DFT results

KYIn2I3Cl3 in P1, no. 1 was studied in GGA-PBEsol (remark: doubtful: two programs disagree under PBEsol), where its me* equals 0.71 m_e.
Experiment gives unstrained Bi (rhombohedral (A7), R-3m) a highest zone-centre phonon of 98 cm⁻¹ (Raman). Within BEEF-vdW, α-Bi (ε_[1-100] = -1.5%, uniaxial) (remark: without LO-TO splitting) is found to have a highest Γ-point phonon frequency of 108 cm-1.
Within GGA-PBEsol, TaVIr2 in I-4m2, no. 119 is found to have a volume of 14.6 Å3/atom.
Within PET-OMAD-S (machine-learned potential), Mg4VPAs6 in Cm, no. 8 is found to have a volume of 24.5 Å3/atom.
TiV2Co6Sn3 in Immm, no. 71 (under 4 GPa pressure) was studied in DFT-LDA, where its magnetic moment per atom equals 0.55 μ_B/atom.
LaAu2Zn2 in I4/mmm, no. 139 was studied in r2SCAN-L, where its ΔEf equals -0.57 eV atom⁻¹.
Experiment gives S (Fddd) at ambient pressure a band gap of 2.6 eV (300 K). Within HSE06+D3, S in Cmme, no. 67 (under 2 GPa pressure) is found to have a computed bandgap energy of 1.52 eV.
BaSrSbCl in R3m, no. 160 was studied in PET-MAD-S 1.6 (machine-learned potential) (remark: without LO-TO splitting), where its highest Γ-point phonon frequency equals 137 cm-1.
ordered AlP0.75As0.25 in P-4m2, no. 115 (+1% (001) biaxial strain) was studied in GGA-PBEsol, where its lowest Γ-point phonon frequency excluding acoustic modes (imaginary reported as negative) equals 93.98 cm-1.
Within GGA-PBEsol, BeCd4S5 in I-4, no. 82 (under 2 GPa pressure) is found to have a lowest Γ-point phonon frequency excluding acoustic modes (imaginary reported as negative) of 60.56 cm-1, a ⟨ε∞⟩ of 6.207, a n_avg (long-wavelength limit, mean over directions) of 2.491 and a birefringence (ne − no) of 0.010.
Within GGA-PBEsol, CuCNSe in P63mc is found to have a mass density of 3.663 g/cm3, an avg. NN distance rNN of 1.508 Å, a unit-cell edge length a of 3.979 Å, a lattice parameter c of 11.14 Å and an average distance from the Se site to its first coordination shell of 1.824 Å.
Measurements on unstrained MgTe (P63mc) find a volume of 33.00 Å³/atom (diffraction). NiAs-type MgTe (-3% (11-20) biaxial strain) was studied in MACE-MPA-0 (machine-learned potential), where its volume equals 25.7 Å3/atom.
Within PET-OMAD-S (machine-learned potential), BaRu2AsP in I4mm is found to have a ΔEf of -0.82 eV atom⁻¹.
Within GGA-PBEsol, IrAlS in Pmn2_1, no. 31 (remark: without LO-TO splitting) is found to have a highest Γ-point phonon frequency of 448 cm-1.
Rb2AuBr in Fm-3m was studied in HSE, where its computed bandgap energy equals 3.76 eV.
AuNi2Zn in I-4m2 (on the lattice of AuCu2Zn) was studied in GGA-PBEsol (remark: without LO-TO splitting), where its highest Γ-point phonon frequency equals 201 cm-1.
Sr2NF in R-3m was studied in DFT-LDA, where its ΔEf equals -2.18 eV atom⁻¹.
MgIrZn in Imma, no. 74 was studied in HSE, where its computed bandgap energy equals 0.00 eV.
Within DFT-LDA, La2AlTe in Cmcm (on the lattice of La2InTe) is found to have a DOS within ~0.2 eV of EF of 0.861 states/eV per atom.
Within GGA-PBEsol, ordered Ta0.75Nb0.25W in P4/mmm, no. 123 is found to have a volume of 16.5 Å3/atom.
Experiment gives HfO2 (monoclinic, P21/c) at ambient pressure a thermal conductivity of 1.14 W/(m K). Experiment gives HfO2 (phase not stated) at ambient pressure a thermal conductivity of 1.14 W/(m K) (298 to 698 K). t-HfO2 (under 7.5 GPa pressure) was studied in PET-OMat-S+D3(BJ) (machine-learned potential), where its κl,avg (300 K) equals 6.968 W/mK, its phonon thermal conductivity perpendicular to the c-axis at 300 K equals 7.373 W/mK, its lattice thermal conductivity in the c direction at 300 K equals 6.158 W/mK and its orientation-averaged phonon thermal conductivity at 300 K for isotopically pure material equals 6.978 W/mK.
Within rev-vdW-DF2, TeS2 in C2, no. 5 (under 1 GPa pressure) is found to have a computed smallest direct gap of 0.967 eV.
Within N12, ordered Sn1.5Ge1.5Pb2 in R3m, no. 160 is found to have a volume of 34.2 Å3/atom.
GaBrI2 in C2/m, no. 12 (under 1.5 GPa pressure) was studied in PET-OMAD-S+D3(BJ) (machine-learned potential) (remark: without LO-TO splitting), where its highest Γ-point phonon frequency equals 282 cm-1.